DFT results

r2SCAN+rVV10 gives trigonal Al2AgRbBr8 (P-3) a Vzz at the Rb nucleus of 0.23 ×10²¹ V/m², an asymmetry parameter of the electric field gradient at Rb of 0.00, a magnitude of the Rb quadrupole coupling constant of 0.730 MHz, a position of the highest-frequency peak in the rubidium NQR spectrum of 0.365 MHz, a Vzz at the Ag nucleus of -0.93 ×10²¹ V/m² and an asymmetry parameter of the electric field gradient at Ag of 0.00. r2SCAN+rVV10 gives KI4Br (P-1) a mean Bader basin volume V_Bader of K of 22.8 Å3, a mean Bader basin volume V_Bader of I of 47.6 Å3 and a mean Bader basin volume V_Bader of Br of 38.3 Å3. DFT-r2SCAN gives monoclinic Pd3S2 (C2/c) a heat of formation of -0.28 eV atom⁻¹. DFT-r2SCAN gives zircon-type dysprosium orthovanadate a modulus of rigidity (G) of 54.6 GPa, a Young modulus of 146 GPa, a Poisson's ratio of 0.33, a calculated density of 5.79 g/cm3, a bulk modulus of elasticity of 143 GPa and an elastic anisotropy (universal index) of 2.5. Experimentally, it has a bulk modulus of 140 GPa (from the elastic constants). r2SCAN+U gives trigonal VNbTaO6 (P-31c) an energy above hull (E_hull) of 39 meV/atom, a calculated density of 6.95 g/cm3 and a spin-orbit-corrected formation energy per atom of -2.912 eV atom⁻¹. DFT-r2SCAN gives Zr2Rh3Zn2 (C2/m) a (ρλ)_max (worst transport axis) of 19.1 ×10⁻¹⁶ Ω m². r2SCAN shifted to the HSE06 gap gives ThOsH6 (R-3m) a refractive index extrapolated to infinite wavelength of 2.75, an ε∞ of 7.59, a refractive index at a wavelength of 589 nm of 2.91, a Δn (long-wavelength limit) of 0.069, an optical anisotropy Δn (589 nm) of 0.088 and an Abbe's number of 15. DFT-HSE06 predicts that trigonal OsAgCsBr6 (P312) has a computed Eg of 1.27 eV. r2SCAN+rVV10 gives monoclinic Cu2PtSr8 (C2/m) a number of 5d electrons per platinum atom in filled states of 9.6, a centroid of the occupied Pt 5d PDOS (EF = 0) of -3.23 eV, a number of 3d electrons per copper atom in filled states of 9.9 and a centroid of the occupied Cu 3d PDOS (EF = 0) of -2.90 eV. DFT-r2SCAN predicts that RaCuScS3 (Cmcm) has a Vzz at the Ra nucleus of 18.3 ×10²¹ V/m², an asymmetry parameter of the electric field gradient at Ra of 0.46, a Vzz at the Cu nucleus of -0.74 ×10²¹ V/m², an asymmetry parameter of the electric field gradient at Cu of 0.14, a magnitude of the Cu quadrupole coupling constant of 3.92 MHz and a position of the highest-frequency peak in the copper NQR spectrum of 1.97 MHz. r2SCAN+rVV10 shifted to the HSE06 gap gives orthorhombic CdLaRbS3 (Cmcm) a refractive index extrapolated to infinite wavelength of 2.17, an ε∞ of 4.69, a refractive index at a wavelength of 589 nm of 2.27, a Δn (long-wavelength limit) of 0.110, an optical anisotropy Δn (589 nm) of 0.128 and an Abbe's number of 16. DFT-r2SCAN predicts that Ni4ZnSb (C2/m) has a ħω_p (intraband, unscreened) of 5.17 eV, a minimum unscreened plasma energy over polarizations of 4.50 eV, an energy of the lowest plasmon mode of 16.84 eV, a −ε′/ε″ (633 nm) of 0.46, a fraction of incident sunlight absorbed by an opaque specimen of 39 % and a T_lum (film thickness 10 nm) of 38 %.